DFT results

Measurements on unstrained SnSe2 (P-3m1) find a volume of 25.64 Å³/atom (diffraction). Calculations on 1T-SnSe2 (ε_biax = -1.5% in the (0001) plane) with r2SCAN+rVV10 yield a volume of 26 Å³/atom.
Measurements on unstrained Ag2PbO2 (C2/c) find a volume of 17.30 Å³/atom (diffraction). With r2SCAN, we obtain for Ag2PbO2 in C2/c, no. 15 (ε_biax = -1.2% in the (010) plane) a volume of 18 Å³/atom.
Calculations on RhPd5 in P4/mmm (-2% biaxial strain in the (100) plane) with rev-vdW-DF2 yield a volume of 14 Å³/atom.
With PBEsol, we obtain for Zr4AgCu in I422, no. 97 a volume of 20 Å³/atom.
With r2SCAN+SOC, we obtain for CsRbLiAlH6 in P3m1, no. 156 a volume of 15 Å³/atom.
With HSE06, we obtain for Ra2TlTaO6 in Fm-3m a volume of 15 Å³/atom.
In experiments on SrSiO3 (C2/c) at ambient pressure, the volume is 14.87 Å³/atom (293 K, diffraction). With AFQMC, we obtain for cubic perovskite SrSiO3 (at 15 GPa) a volume of 9 Å³/atom.
With r2SCAN, we obtain for YZn3Al4 in P4/mmm, no. 123 a volume of 18 Å³/atom.
Calculations on Ga2PSb in R3m, no. 160 (-1.2% [0001] uniaxial strain) with PBEsol yield a volume of 24 Å³/atom.
With r2SCAN, we obtain for CdAt2 in I-42d, no. 122 a volume of 46 Å³/atom.
With OFR2, we obtain for InGa3PSb3 in R3m, no. 160 a volume of 27 Å³/atom.
With MACE-MPA-0 (machine-learned potential), we obtain for Cs2KCuF6 in Fm-3m, no. 225 a volume of 19 Å³/atom.
Calculations on Mg2Zn3SSe4 in R3m, no. 160 with LDA+U yield a volume of 22 Å³/atom.
Calculations on Sc2RuAg2 in I4/mmm, no. 139 with r2SCAN yield a volume of 18 Å³/atom.
Calculations on Cs2KLaF6 in Fm-3m, no. 225 with PET-OMat-S (machine-learned potential) yield a volume of 24 Å³/atom.
With HSE06, we obtain for BaMgIn3 in I-4m2, no. 119 a volume of 30 Å³/atom.